First-principles data

Q: What does CAM-B3LYP give for Cd2 S3 Se1 Zn2 (#25)?
A: The calculated band gap is 4.92 eV.

Task: estimate the PBEsol result for Pd1 V6 W1 (#47).
Answer: volume 13.4 Å3/atom

Q: What does LDA give for C₆H₄FNO₂ (#1) (at 2 GPa)?
A: The volume is 8.2 Å3/atom.

Q: What does HSE06 give for ScCu4Sn (F-43m) (remark: doubtful: it includes the strain energy of another functional's geometry)?
A: The formation energy from the elements is -0.22 eV/atom.

Q: What does PET-OMat-S (machine-learned potential) give for GeBi2Se4 (R-3m) (+1.6% biaxial strain in the (0001) plane, other dimensions held)?
A: The strain-induced change in total energy is 3.665 meV/atom and the direction-averaged in-plane stress σ_ip (positive for tension) is 1.279 GPa.

Task: estimate the PET-OMat-S (machine-learned potential) result for CuNiO2 (Pmmm) (+0.5% uniaxial strain along [010]).
Answer: volume 10.8 Å3/atom

Task: estimate the PBEsol result for Li3VO4 (I4/mmm) (on the lattice of Li3NbO4).
Answer: Voigt–Reuss–Hill shear modulus 72.44 GPa, modulus of elasticity (Hill average) 161.3 GPa, C11 173.6 GPa, C12 54.76 GPa, C13 34.70 GPa and C33 80.78 GPa

Q: What does PBEsol+U+SOC give for Fe1 I1 O6 Rb1 (#149)?
A: The magnetic moment is 0.44 Bohr magnetons per atom.

Task: estimate the r²SCAN+D3(BJ) result for thiourea (CH₄N₂S) (#62) (+2.4% uniaxial deformation along [001]).
Answer: volume 10.6 Å3/atom
Experimentally, unstrained CH4N2S (Pnma) has a volume of 11.27 Å³/atom (diffraction).

Task: estimate the rVV10 result for Si1 Te1 (#5) (-0.5% uniaxial deformation along [100]).
Answer: strain-induced change in total energy 0.032 meV/atom and σ (uniaxial, tension positive) -0.092 GPa

Task: estimate the HSE06 result for K2OsO2F4 (C2/m).
Answer: calculated band gap 3.22 eV

Q: What does PBEsol give for Er1 Ga5 Ni1 (#123)?
A: The calculated band gap is 0.00 eV.

Task: estimate the r2SCAN result for Al5 Ir2 Nb1 (#139) (with the lattice vectors of NbNi₂Al₅).
Answer: compression modulus 232 GPa

Task: estimate the BEEF-vdW result for BaNb3O8 (C2/m).
Answer: volume 18.2 Å3/atom

Q: What does PBEsol give for WMo2TaO8 (P2/m)?
A: The calculated band gap is 0.00 eV.

Q: What does LDA give for Be5 Fe1 (#216) (+3% uniaxial deformation along [001])?
A: The electronic DOS in a window of about ±0.2 eV centered on the Fermi energy is 0.560 states/eV per atom, the near-E_F spin polarization is -41.26 %, the maximum site-projected spin moment is 1.055 μB, the spin-orbit-induced magnetic anisotropy energy (positive for an easy axis) is 0.003 meV/atom, the uniaxial magnetocrystalline anisotropy constant K_u (positive for easy axis) is 0.064 MJ/m³ and the element-resolved orbital moment for the most magnetic element is 0.108 μB.

Q: What does PBEsol give for Ca1 Mg1 O10 W4 (#38)?
A: The electronic DOS in a window of about ±0.4 eV centered on the Fermi energy is 0.452 states/eV per atom.

Q: What does PBEsol give for NaRhCl6 (R-3) (remark: doubtful: the cells may be in different spin or electronic states, so their differences needn't come from the stated change)?
A: The electronic DOS in a window of about ±0.2 eV centered on the Fermi energy is 0.886 states/eV per atom.

Q: What does LDA give for Na2Nb2Se3S (P3m1)?
A: The electron band mass is 0.53 mₑ.

Task: estimate the DD-PBE0 result for S9 Sb2 Si3 (#176) (+1% (0001) biaxial strain).
Answer: calculated minimum direct band gap 2.893 eV

Q: What does PET-OMat-S (machine-learned potential) give for Cd1 N2 Sn1 (#141)?
A: The Voigt–Reuss–Hill shear modulus is 62.56 GPa, the modulus of elasticity (Hill average) is 161.9 GPa, the C11 is 212.2 GPa, the C12 is 132.4 GPa, the C13 is 95.59 GPa and the C33 is 147.6 GPa.

Task: estimate the LAK result for Ge2 O8 Ta1 Y1 (#119).
Answer: harmonic average of the effective mass of holes over crystal directions 2.771 mₑ

Task: estimate the PBEsol result for full-Heusler MnCo₂Ge (ε_biax = +2% in the (111) plane, all other strains zero).
Answer: average nearest-neighbour interatomic distance 2.446 Å, shortest center-to-vertex distance in the Co coordination polyhedron 2.444 Å and longest Co bond length in the first coordination shell 2.493 Å

Task: estimate the vdW-DF-cx result for α-Zn₂V₂O₇ (at 4.5 GPa).
Answer: harmonic average of the effective mass of holes over crystal directions 2.342 mₑ

Task: estimate the PBEsol result for C1 P4 Si2 (#41) (applied [010]–[100] shear of +3.6%).
Answer: electronic DOS in a window of about ±0.4 eV centered on the Fermi energy 0.156 states/eV per atom, strain-induced change in total energy 0.455 meV/atom and shear stress 0.212 GPa

Task: estimate the r2SCAN result for Cu1 Ge2 Mg4 Pd1 (#187) (+2% uniaxial deformation along [1-100]).
Answer: electronic DOS in a window of about ±0.2 eV centered on the Fermi energy 0.323 states/eV per atom, strain-induced change in total energy 1.177 meV/atom and σ (uniaxial, tension positive) 1.299 GPa

Task: estimate the r2SCAN result for C3 Mo1 Nb1 Si1 (#156) (P3m1 ordering, 43% unlike pairs).
Answer: volume 12.5 Å3/atom

Task: estimate the PBEsol+SOC result for Ga1 Pu1 (#139).
Answer: electronic DOS in a window of about ±0.4 eV centered on the Fermi energy 2.169 states/eV per atom, maximum site-projected spin moment 4.830 μB and maximum on-site orbital magnetic moment (absolute value) 2.048 μB

Task: estimate the HSE06 result for C1 Hf2 Pb2 (#166).
Answer: formation energy from the elements -0.49 eV/atom

Q: What does PBEsol+DMFT give for Ba4NiBiO8 (Cmmm) (+3% uniaxial strain along [001])?
A: The calculated band gap is 0.00 eV.

Task: estimate the TPSS result for Ge1 Nb2 (#139).
Answer: electronic DOS in a window of about ±0.2 eV centered on the Fermi energy 0.572 states/eV per atom and mean carrier speed at the Fermi energy 4.500 10⁵ m/s

Task: estimate the r2SCAN result for As1 Cu1 Pb1 S4 (#5).
Answer: formation energy from the elements -0.25 eV/atom